| formula | symmetry | system | method | remark | result | experimental value |
|---|---|---|---|---|---|---|
| Ag4 Au2 Ni1 Pt1 | Pc, monoclinic | m/n superlattice, m = 2, n = 2 | r²SCAN | - | ρ 13.80 g/cc; mean NN distance 2.770 Å; cell length a 9.470 Å; lattice parameter b 5.638 Å; lattice parameter c 4.931 Å; lattice parameter β (conventional cell) 99.59 deg | - |
| Cu1 Ni1 Rh4 W2 | P4/nmm, tetragonal | m/n superlattice, m = 2, n = 2 | PBEsol | - | formation enthalpy -0.18 eV atom⁻¹ | - |
| Ge1 Ni2 Si1 Y1 | Pma2, orthorhombic | m/n superlattice, m = 2, n = 2 | MACE-MPA-0 (machine-learned potential) | - | formation enthalpy -0.78 eV atom⁻¹ | - |
| Al1 B2 | P6/mmm, hexagonal | - | r2SCAN+rVV10 | doubtful: it includes the strain energy of another functional's geometry | formation enthalpy -0.06 eV atom⁻¹ | formation enthalpy -67 kJ/mol (hexagonal) |
| Fe1 Hf6 Se2 | P-62m, hexagonal | - | r2SCAN+rVV10 | - | average DOS within approximately ±0.4 eV of the Fermi level 0.603 states/eV per atom | - |
| Ir4 Rh1 | I4/m, tetragonal | - | r²SCAN | - | formation enthalpy -0.01 eV atom⁻¹ | - |
| Al1 Te1 | P63/mmc, hexagonal | - | HSE06 | - | calculated bandgap energy 0.00 eV | - |
| Cr1 N1 V1 | P31m, trigonal | m/n superlattice, m = 1, n = 1 | HSE06 | - | calculated bandgap energy 0.00 eV | - |
| Pb1 Se2 Sn1 | - | 2D slab, two monolayers stacked with a 180° twist, lead above selenium | HISS | doubtful | WF 5.71 eV | - |
| Si4 Ta1 V1 | P4/nmm, tetragonal | m/n superlattice, m = 2, n = 2 | rMS-RPBEl | - | atomic volume 13.7 Å³/atom | - |
| H1 Nb1 S1 Se1 | R3m, rhombohedral | m/n superlattice, m = 1, n = 1 | r2SCAN+D3(BJ) | - | hole conductivity effective mass (directional harmonic mean) 0.877 m_0; G_VRH 38.01 GPa; Young's modulus E in the Hill approximation 93.53 GPa; stiffness matrix element C11 224.3 GPa; stiffness matrix element C12 65.84 GPa; stiffness matrix element C13 10.43 GPa | - |
| Co1 Fe1 Ru4 Sc6 | P4/mmm, tetragonal | m/n superlattice, m = 2, n = 2 | PBEsol | - | atomic volume 15.6 Å³/atom | - |
| TlF | Cmcm | - | rev-vdW-DF2 | - | atomic volume 22.8 Å³/atom | TlF (Pma2): volume 20.52 Å³/atom (diffraction) |
| In1 N2 Sc1 | P-4m2, tetragonal | m/n superlattice, m = 1, n = 1 | B1WC | - | atomic volume 14.7 Å³/atom | - |
| HfWSi | Pnma | - | PET-OMat-S (machine-learned potential) | - | formation enthalpy -0.61 eV atom⁻¹ | - |
| In1 Pd1 V4 | Cmmm, orthorhombic | - | PET-OMAD-S (machine-learned potential) | - | compression modulus 163 GPa | - |
| Al1 Ga2 In1 S2 Se2 | P3m1, trigonal | m/n superlattice, m = 2, n = 2 | HSE06+D3 | - | atomic volume 24.8 Å³/atom | - |
| CuInSeS | Pm | 2 + 2 superlattice | PBEsol | - | G_VRH 24.29 GPa; Young's modulus E in the Hill approximation 65.25 GPa; VRH Poisson's ratio 0.343; polycrystalline longitudinal elastic wave velocity vl 4.350 km s⁻¹; polycrystalline transverse sound velocity 2.126 km s⁻¹; elastic Debye temperature θD 252.4 K | - |
| SrCaPd2Ga | C2 | 1 + 1 superlattice | HSE06 | doubtful: it includes the strain energy of another functional's geometry | formation enthalpy -0.81 eV atom⁻¹ | - |
| Cl1 Cr1 S1 | - | 2D slab, parallel bilayer, Cl-on-Cr stacking | LDA | - | net magnetic moment μ 1.00 μB per atom | - |
| rock-salt PbSe | - | - | r²SCAN | - | atomic volume 29.5 Å³/atom | volume 28.67 Å³/atom (298 K, diffraction) |
| Ga1 Ni3 Te2 | - | 2D slab, bilayer, parallel stacking, Te over Te | rMS-RPBEl | - | WF 4.16 eV | - |
| Ge1 Nb1 Pt1 | Pnma, orthorhombic | - | MS-PBEl | doubtful: it includes the strain energy of another functional's geometry | formation enthalpy -0.65 eV atom⁻¹ | - |
| Cs2 Ni1 Pd1 Se4 Tl2 | Pmm2, orthorhombic | m/n superlattice, m = 1, n = 1 | r2SCAN-L | - | electron effective mass m* 0.74 m_0 | - |
| Fe1 N4 Ru1 | P21212, orthorhombic | m/n superlattice, m = 2, n = 2 | PET-OMat-S (machine-learned potential) | - | formation enthalpy 0.20 eV atom⁻¹ | - |
| Pb1 Se1 Te1 Zn1 | - | 2D slab | r2SCAN+D3(BJ) | doubtful | IP 5.83 eV | - |
| Rb2CuAuC4 | P4/mmm | 1 + 1 superlattice | PBEsol | - | compression modulus 35 GPa | - |
| Ge1 P1 | - | 2D slab, untwisted bilayer, P over a subsurface P site of the other layer | r²SCAN | - | E_vac − E_CBM 4.47 eV | - |
| As1 Bi1 Hg1 | R3m, rhombohedral | - | PET-OMAD-S (machine-learned potential) | - | formation enthalpy 0.07 eV atom⁻¹ | - |
| Y2CSe | R3m | - | PBEsol | doubtful: the gap is so narrow that the bands may be inverted | electron effective mass m* 0.16 m_0 | - |
| Cu1 Ga2 Hf1 Ni3 Ti1 | P3m1, trigonal | m/n superlattice, m = 1, n = 1 | r2SCAN-L | - | average DOS within approximately ±0.4 eV of the Fermi level 0.547 states/eV per atom | - |
| EuLiTeF | P4/nmm | - | PBEsol0 | - | calculated bandgap energy 3.11 eV | - |